First-principles data

[PBE] CdSe2Sn, atomically thin sheet, uniaxial ε = +3% along the shortest lattice translation: mean electron effective mass = 0.35 m_e
[r²SCAN] NbRh (Pmma): lattice constant a = 4.584 Å, lattice constant b = 2.812 Å, lattice constant c = 4.886 Å, density = 10.32 g/cm³, mean distance to the nearest neighbour = 2.743 Å; vs experimental value: a = 4.51, b = 2.813, c = 4.808 Å (diffraction, on the paper's own axes)
[GW (G₀W₀@PBE)] AlCu2InO4 (P-3m1): calculated band gap = 1.86 eV
[PBEsol] L10 NiPt, pressurized to 8 GPa: change in volume = -2.820 %
[MACE-MPA-0 (machine-learned potential)] Li4P4SiSn (Amm2) (remark: doubtful: it relaxed to a cell whose proportions differ from the given one's by over 8%): formation energy = -0.17 eV/atom
[MACE-MPA-0 (machine-learned potential)] lanthanum mononitride (LaN) (P63mc), at the lattice parameters of AcN: shear modulus (Hill average) = 19.44 GPa, Young's modulus (Hill average) = 52.24 GPa, elastic constant C11 = 77.37 GPa, elastic constant C12 = 47.34 GPa, elastic constant C13 = 44.64 GPa, elastic constant C33 = 73.83 GPa
[r²SCAN] simple cubic elemental bismuth, starting from the Pm-3m structure (remark: doubtful): density of states within about 0.4 eV of the Fermi level = 0.527 states/eV per atom
[PBEsol] AsGa2In2P3 (Cm): mean distance from the As site to its 4 nearest neighbours = 2.514 Å